Calculated properties

1. W2ZrN3 [I4/mmm]: PBEsol density of states within about 0.2 eV of the Fermi level 0.501 states/eV per atom
2. Si3CO8 [C2]: r2SCAN (remark: doubtful: it includes the strain energy of another functional's geometry) formation energy -2.45 eV/atom
3. argutite (GeO2), -1.5% strain applied along the [001] axis: PBEsol calculated band gap 1.72 eV [measured: unstrained GeO2 (rutile, P42/mnm): band gap 4.68 eV (10 K, optical absorption)]
4. MgCdPF [P-6m2]: PW91 hole mass (harmonic mean over directions) 0.686 m_e